Within PET-MAD-S 1.6 (machine-learned potential), Sr₂Pb₂Bi₃Cl₃ (Cm, #8) is found to have an elastic-constant Debye temperature TD of 117.3 K.
Within PET-OMat-S+D3(BJ) (machine-learned potential), a sheet of BiSbS3 (R3m) (1 layer) is found to have a cleavage energy of 0.3 J/m^2.
Within r2SCAN+D3(BJ), Mg₂Cd₃ZnO₆ (C2/m, #12) (remark: doubtful: it includes the strain energy of another functional's geometry) is found to have a mixing energy relative to Mg₅ZnO₆ and Cd₅ZnO₆ in the C2/m structure of 37.39 meV/atom.
A nanosheet of AlGaTeSe was studied in PBE (remark: doubtful: the cell and its end members may not have kept one structure), where its mixing energy relative to isostructural Al₂TeSe and Ga₂TeSe sheets equals -6.069 meV/atom.
ordered Hf₀.₈Zr₀.₂S₂ (C2/m, #12) was studied in PBE+D3(BJ), where its softest optical mode frequency at q = 0 (negative if unstable) equals 49.71 cm⁻¹.
β-Mg₂P₂O₇ was studied in PBEsol, where its unit-cell edge length a equals 6.447 Å, its length of lattice vector b equals 8.302 Å, its c equals 4.511 Å and its conventional unit cell angle β equals 103.4 °.
Within MACE-MPA-0 (machine-learned potential), a nanosheet of W₂MoReSe₄S₄ is found to have an E_form of -0.6 eV atom⁻¹.
Within r2SCAN, zircon-type LaVO₄ is found to have an E_form of -3.3 eV atom⁻¹.
A neutral O vacancy (site 2 of 5) in In2GeSiO7 (Cm) (33-atom cell, from the pure elements) was studied in r2SCAN, where its ΔEf equals 3.7 eV.
Within PET-OMat-S (machine-learned potential), CdSnSb2 (P3m1) is found to have a volume of 36 Å3/atom.
TiN was studied in PBEsol, where its volume equals 9 Å3/atom. Experimentally, it has a volume of 9.51 Å³/atom (diffraction).
VWSi (P6̄2m, #189) was studied in r2SCAN, where its D_calc equals 10.36 g/cm³, its average nearest-neighbor distance equals 2.501 Å, its unit-cell edge length a equals 6.812 Å, its c equals 3.146 Å and its average distance between V and its 11 nearest neighbours equals 2.742 Å.
Hg substituting for Al in AlGa3As4 (Pm-3m) (1 in 4) was studied in r2SCAN, where its electronic DOS in a window of about ±0.4 eV centered on the Fermi energy equals 0.489 states/eV per atom.
Within PBE, Ga on the Ge site in WGe₂ (I4/mmm, #139) (substituted fraction x = 1/18) is found to have a ΔE_sub of -0.2 eV.
Within r2SCAN, ordered AlP₀.₆As₀.₄ (R3m, #160) is found to have an electron band mass of 0.32 mₑ.
Within PBEsol, a nanosheet of ZrPtSe₂Te₂ (remark: doubtful) is found to have an ionisation energy of 4.7 eV.
Within r2SCAN, the (11-20) surface of wurtzite MgSe (P63mc) (6.3 Å film) (remark: doubtful: it includes the strain energy of another functional's geometry) is found to have a surface energy per unit area of 0.5 J/m^2.
A (0 1 0) slab of TiIrSi₂ (Pmc2₁, #26) (4.6 Å thick film) was studied in vdW-DF-cx, where its work function φ equals 4.8 eV.
Ti substituting for Sc (site 1 of 2) in Sc2PbSnO6 (R3) (1 in 6) was studied in PBEsol, where its ΔE_sub equals 1.5 eV.
The (111) surface of Nb (Im-3m) (10.5 Å film) was studied in PBE, where its electronic DOS in a window of about ±0.2 eV centered on the Fermi energy equals 1.299 states/eV per atom.
A neutral Fe vacancy (next to 8 Co and 6 Fe) in Fe3Co2Ni (P4/mmm) (24-atom cell) was studied in PBEsol, where its mean radial displacement of the defect's first coordination shell (positive outward) equals -0.027 Å and its largest displacement magnitude among host-lattice atoms equals 0.069 Å.
VAu₄ (I4/m, #87) was studied in SevenNet-l3i5 (machine-learned potential), where its volume equals 17 Å3/atom.
WMoS2Se2 (P-6m2) was studied in LDA, where its calculated largest eigenvalue gap in the neighborhood of the Fermi level equals 0.596 eV and its calculated ε(lowest unoccupied) − ε(highest occupied) equals 0.596 eV. Measurements on WMoS2Se2 (alloy, P63/mmc) find an optical gap of 1.74 eV (nanostructure, UV-Vis absorbance).
Within PBE+D3(BJ), gamma-Si₃N₄ (Fd3̄m, #227) is found to have a calculated largest eigenvalue gap in the neighborhood of the Fermi level of 3.325 eV and a calculated ε(lowest unoccupied) − ε(highest occupied) of 3.325 eV. Experimentally, Si3N4 (Fd-3m) has a band gap of 5.05 eV.
GaVC₂ (P6₃mc, #186) was studied in MACE-MPA-0 (machine-learned potential), where its softest optical mode frequency at q = 0 (negative if unstable) equals 77.79 cm⁻¹.
Hf₃Se₅S (P31m, #157) was studied in PBE+D3(BJ), where its D_calc equals 7.427 g/cm³, its average nearest-neighbor distance equals 2.610 Å, its unit-cell edge length a equals 6.405 Å, its c equals 6.056 Å, its average distance between Se and its 3 nearest neighbours equals 2.670 Å and its average distance between S and its 3 nearest neighbours equals 2.539 Å.
A neutral N vacancy in ScCu2N2Cl (P-6m2) (24-atom cell, from the pure elements) was studied in r2SCAN (remark: doubtful: it includes the strain energy of another functional's geometry), where its ΔEf equals -1.1 eV.
The (100) surface of LaNi2P2 (I4/mmm) (5.9 Å film) was studied in PBEsol (remark: doubtful: this method may have relaxed the cell to another structure than the given one), where its surface energy per unit area equals 1.6 J/m^2.
A neutral Al self-interstitial in Al₅BP₆ (Cm, #8) (pure-element reservoirs, 36-atom supercell) was studied in LDA (remark: doubtful: it includes the strain energy of another functional's geometry), where its ΔEf equals 1.2 eV.
B2Te5 (I4/m) was studied in HSE06+D3(BJ), where its calculated largest eigenvalue gap in the neighborhood of the Fermi level equals 1.349 eV and its calculated ε(lowest unoccupied) − ε(highest occupied) equals 1.349 eV.
A (0 1 0) slab of CaC₂-II (C2/c, #15) (6.1 Å thick film) was studied in PBEsol, where its calculated electronic band gap equals 1.7 eV.
Cd on the Ag site in CoAgAl (P3m1, #156) (substituted fraction x = 1/9) was studied in PBEsol, where its electronic DOS in a window of about ±0.4 eV centered on the Fermi energy equals 0.765 states/eV per atom, its spin polarization near EF equals -38.23 %, its total spin magnetic moment of the cell equals 8.393 μB and its maximum local spin moment equals 1.085 μB.